Calculated properties

WTiO4 in Cmmm; vdW-DF-C09; mean atomic volume 10.8 Å³/atom
TeSe5 in C2, +2.4% equibiaxial strain in (001); PBE+D3(BJ); mean atomic volume 26.3 Å³/atom
Ga2SbAs in P-4m2, -1.5% biaxial strain in the (100) plane; LDA; mean atomic volume 24.4 Å³/atom
Sc2Mn2N3Cl3 in P-6m2; PET-OMat-S (machine-learned potential); mean atomic volume 16.3 Å³/atom
ZrIr4Al in F-43m; SevenNet-l3i5 (machine-learned potential); mean atomic volume 16.7 Å³/atom
Mn2AlAs3 in P-6m2, at p = 9 GPa; PBEsol; mean atomic volume 14.4 Å³/atom
rock salt ScP in Fm-3m; PBE; mean atomic volume 18.8 Å³/atom; vs experiment: volume = 18.74 Å³/atom (diffraction)
SrPbTi2O6 in Imm2, uniaxial [001] strain of +1.5%; MACE-MPA-0 (machine-learned potential); mean atomic volume 12.8 Å³/atom
PbZnSSe in Amm2; rev-vdW-DF2; mean atomic volume 23.5 Å³/atom
ordered Ga1.5Al1.5N2P in Cm; vdW-DF-C09; mean atomic volume 13.7 Å³/atom
ordered Cd0.8Hg0.2Se in R3m; PET-OMat-S (machine-learned potential); mean atomic volume 30.1 Å³/atom
Cd3STe2 in I4/mmm; r²SCAN; mean atomic volume 26.1 Å³/atom
MgBe2P2 in P-3m1, uniaxial [11-20] strain of -1.6%; CHGNet 0.3.0+D3(BJ) (machine-learned potential); mean atomic volume 13.7 Å³/atom
BiCuTeO in P4/nmm; PET-MAD-S 1.6 (machine-learned potential); mean atomic volume 19.7 Å³/atom
α-LiAlO2 in R-3m; rev-vdW-DF2; mean atomic volume 8.2 Å³/atom; vs experiment: LiAlO2 (P41212): volume = 10.43 Å³/atom (345 K, diffraction)
Mn2AuPd in Pmmm; r²SCAN; mean atomic volume 15.5 Å³/atom